Computed values

With DFT-r2SCAN, we obtain for the (111) surface of ErCu4Au [F-43m] (remark: on the Er side of (111), O next to Er, H to Cu and Er) a barrier to splitting adsorbed H2O in r2SCAN of 0.30 eV, an energy of H2O's fragments side by side in r2SCAN of -1.85 eV and a transition-state energy for splitting H2O in r2SCAN of -0.689 eV.

With r2SCAN+rVV10, we obtain for the (112) surface of copper aluminum ditelluride [I-42d, #122] (remark: may be polar) a surface energy of 0.62 J/m2.

Calculations on the (0001) surface of potassium palladium germanide K6PdGe2 [R-3m, #166] with DFT-r2SCAN yield a surface energy of 0.19 J/m2.

With DFT-HSE06, we obtain for Cu2ZnSiTeS3 [Cm] a calculated least direct gap of 1.93 eV, a density of 4.56 g/cm³ and an energy above competing phases of 46 meV/atom.

With DFT-r2SCAN, we obtain for the strontium copper phosphide SrCuP [P63/mmc, #194] (temperature: 300) (remark: without scattering by electrons) a lattice thermal conductivity in its best direction at 300 K by the Boltzmann equation in r2SCAN of 7.18 W/(m K), a mean lattice thermal conductivity with one isotope of each element at 300 K by the Boltzmann equation in r2SCAN of 7.13 W/(m K), a lattice thermal conductivity along a at 300 K by the Boltzmann equation in r2SCAN of 7.18 W/(m K), a lattice thermal conductivity along b at 300 K by the Boltzmann equation in r2SCAN of 7.18 W/(m K) and a lattice thermal conductivity along c at 300 K by the Boltzmann equation in r2SCAN of 6.64 W/(m K).

In the lab, B6As (R-3m) shows a linear thermal expansion coefficient of 5.1 10⁻⁶/K (298 to 1280 K, synchrotron X-ray powder diffraction). Calculations on icosahedral boron arsenide (B6As) with r2SCAN+rVV10, quasi-harmonic to first order yield a mean linear thermal expansion at 300 K by r2SCAN of 3.2 10⁻⁶/K, a mean linear thermal expansion from 300 to 1000 K by r2SCAN of 5.5 10⁻⁶/K, a mean Grüneisen parameter at 300 K by r2SCAN of 0.80 and a thermal pressure coefficient at 300 K by r2SCAN of 1.76 MPa/K.

Calculations on the barium molybdenum phosphide Ba15MoP48 [P1, #1] with r2SCAN+rVV10 yield a formation energy of -0.75 eV/atom.

With DFT-HSE06, we obtain for the hafnium gallium nitride Hf2GaN [P63/mmc, #194] a calculated band gap of 0.00 eV.